{"formula": "orthorhombic Mo₂C", "xc": "DFT-PBEsol", "average DOS within approximately ±0.4 eV of the Fermi level [states/eV per atom]": 0.560}
{"formula": "ordered In₀.₅Ga₀.₅Se₀.₅Te₀.₅", "sg": "Cm, #8", "xc": "HSE06@PBE", "computed band gap [eV]": 0.8}
{"formula": "PbSn₂SSe₂", "sg": "P3m1, #156", "case": "Bi_Sn defect (next to 3 S and 3 Se), x_Bi = 25%", "xc": "DFT (LDA)", "remark": "doubtful", "total magnetic moment per cell [μB]": 0.000, "maximum spin magnetic moment on a single atom [μB]": 0.000}
{"formula": "ordered HgSe₀.₅Te₀.₅", "sg": "R3m, #160", "case": "(112̄0)-oriented surface, slab thickness = 11.2 Å", "xc": "DFT-PBE", "ionization potential [eV]": 5.0}
{"formula": "Ti3CN2", "sg": "P-3m1", "case": "(10-10) surface, 7.9 Å film", "xc": "DFT-PBE", "average nearest-neighbour interatomic distance [Å]": 1.986, "z_max − z_min of the slab's atomic positions [Å]": 6.612, "separation of the closest pair of atoms [Å]": 1.897}
{"formula": "LaYAl₂O₆", "sg": "R32, #155", "case": "Sn_Al defect, 1 of 8 replaced", "xc": "DFT-PBEsol", "total magnetic moment per cell [μB]": 1, "maximum spin magnetic moment on a single atom [μB]": 0.232}
{"formula": "ordered AlSe₀.₅S₀.₅", "sg": "R3m, #160", "case": "atomically thin sheet, 2-layer", "xc": "PBEsol+D3", "conduction band minimum below the vacuum level [eV]": 4.1}
{"formula": "zinc-blende GaP", "sg": "F-43m", "case": "(110) surface, 3.9 Å film", "xc": "revPBE", "remark": "doubtful: it includes the strain energy of another functional's geometry", "γ_surf [J/m²]": 0.5, "measured": "surface energy = 1.9 J/m² (zinc-blende, (110) face)"}
{"formula": "ordered Li₂Ge₀.₅Si₀.₅S₃", "sg": "Cm, #8", "case": "neutral Vac_Li defect (site 1 of 2), 36-atom cell, μ_i = μ_i(pure element)", "xc": "PET-OMat-S (machine-learned potential)", "ΔE_f [eV]": 3.3}
{"formula": "NiFe", "sg": "C2/m, #12", "xc": "DFT-PBEsol", "cell volume per atom [Å^3/atom]": 11, "measured": "NiFe (P4/mmm): volume = 11.49 Å³/atom (diffraction)"}
{"formula": "3C-SiC", "case": "(110)-oriented surface, H-capped slab of thickness 6.1 Å", "xc": "DFT-PBE", "remark": "doubtful: it includes the strain energy of another functional's geometry", "γ (relative to bulk and molecular H₂) [J/m²]": -0.160}
{"formula": "ordered NiGe₀.₅Si₀.₅", "sg": "P2₁/m, #11", "case": "(010)-oriented surface, slab thickness = 8.4 Å", "xc": "DFT-PBEsol", "average nearest-neighbour interatomic distance [Å]": 2.263, "z_max − z_min of the slab's atomic positions [Å]": 6.898, "separation of the closest pair of atoms [Å]": 2.223}
{"formula": "ordered Hf₀.₇₅Zr₀.₂₅O₂", "sg": "P2₁, #4", "xc": "DFT-PBE", "CBM effective mass [m₀]": 1.35}
{"formula": "Pb8Se5S3", "case": "sheet", "xc": "DFT-r2SCAN", "average nearest-neighbour interatomic distance [Å]": 2.741, "thickness between the outermost atoms [Å]": 2.868, "cell parameter a [Å]": 12.24, "cell length b [Å]": 12.24, "average nearest-neighbor distance around Se (CN = 5) [Å]": 3.015, "average nearest-neighbor distance around S (CN = 5) [Å]": 2.970}
{"formula": "zinc-blende ZnSe", "sg": "F-43m", "case": "(110) surface, 6.0 Å film", "xc": "rev-vdW-DF2", "conduction band minimum below the vacuum level [eV]": 3.9, "measured": "electron affinity = 4.12 eV ((110) face, photoemission ionisation energy minus band gap)"}
{"formula": "CdInAlO₄", "sg": "R3m, #160", "case": "(112̄0)-oriented surface, slab thickness = 8.4 Å", "xc": "DFT-PBE", "conduction band minimum below the vacuum level [eV]": 4.7}
{"formula": "MgNi₄S₆", "sg": "R3̄, #148", "case": "(0001)-oriented surface, slab thickness = 10.7 Å", "xc": "DFT-PBEsol", "average nearest-neighbour interatomic distance [Å]": 2.236, "z_max − z_min of the slab's atomic positions [Å]": 9.568, "separation of the closest pair of atoms [Å]": 2.170}
{"formula": "LiPd₂Cu", "sg": "Fm3̄m, #225", "case": "(110)-oriented surface, slab thickness = 8.5 Å", "xc": "DFT-PBE", "average nearest-neighbour interatomic distance [Å]": 2.569, "z_max − z_min of the slab's atomic positions [Å]": 6.915, "separation of the closest pair of atoms [Å]": 2.531}
{"formula": "CuPt-ordered InAs₀.₅Sb₀.₅", "sg": "R3m, #160", "case": "Cd_In defect (next to 1 As and 3 Sb), 1 of 14 replaced", "xc": "DFT-PBE", "average DOS within approximately ±0.4 eV of the Fermi level [states/eV per atom]": 0.146}
{"formula": "PtPdSi", "sg": "I4̄m2, #119", "case": "(100)-oriented surface, slab thickness = 4.0 Å", "xc": "DFT-PBE", "computed band gap [eV]": 0.0}
{"formula": "ordered RbBSe₁.₂₅S₁.₇₅", "sg": "P1, #1", "xc": "DFT (LDA)", "remark": "doubtful", "CBM effective mass [m₀]": 1.60}
{"formula": "MoSiC₂", "sg": "P6₃mc, #186", "case": "(112̄0)-oriented surface, slab thickness = 6.2 Å", "xc": "DFT-PBE", "work function [eV]": 4.7}
{"formula": "anatase HfO₂", "case": "(001)-oriented surface, slab thickness = 5.3 Å", "xc": "PW91", "ionization potential [eV]": 5.9}
{"formula": "fluorite CdF₂", "case": "(111)-oriented surface, slab thickness = 9.5 Å", "xc": "DFT-r2SCAN", "γ_surf [J/m²]": 0.5}
{"formula": "Li₂AgAlN₂", "sg": "Pmn2₁, #31", "case": "(100)-oriented surface, slab thickness = 4.8 Å", "xc": "HSE06@PBE", "remark": "doubtful: the cells may differ in a second way, such as a distortion that only some of them made, so their differences needn't come from the stated change", "computed smallest valence-to-conduction band gap at the same k-point [eV]": 1.783}
{"formula": "ordered Mg₀.₂Zn₀.₈O", "sg": "C2/m, #12", "case": "(100)-oriented surface, slab thickness = 4.3 Å", "xc": "r2SCAN+D4", "γ_surf [J/m²]": 2.4}
{"formula": "RhCo₃Si₄", "sg": "R3, #146", "case": "Ga_Si defect (next to 6 Co, 1 Rh and 6 Si), 1 of 16 replaced", "xc": "rev-vdW-DF2", "computed energy of the lowest unoccupied state relative to the highest occupied state [eV]": 0.000}
{"formula": "Cs2PbSnBr4Cl2", "sg": "I4/mmm", "xc": "PBE0@PBE", "computed band gap [eV]": 2.2}
{"formula": "bcc Li", "xc": "DFT-PBEsol", "average DOS within approximately ±0.4 eV of the Fermi level [states/eV per atom]": 0.477}
{"formula": "ordered GaSe₀.₅S₀.₅", "case": "atomically thin sheet", "xc": "HSE06@PBE", "remark": "doubtful", "conduction band minimum below the vacuum level [eV]": 3.2}
{"formula": "Hg5SSe2Te2", "sg": "R3m", "case": "(11-20) surface, 4.5 Å film", "xc": "DFT-PBE", "γ_surf [J/m²]": 0.1}
{"formula": "BiSbSe₂Te", "sg": "R3m, #160", "xc": "MACE-MPA-0+D3(BJ) (machine-learned potential)", "bulk elastic modulus [GPa]": 37, "measured": "BiSbSe2Te (alloy, R-3m): bulk modulus = 46.5 GPa (high-pressure X-ray diffraction)"}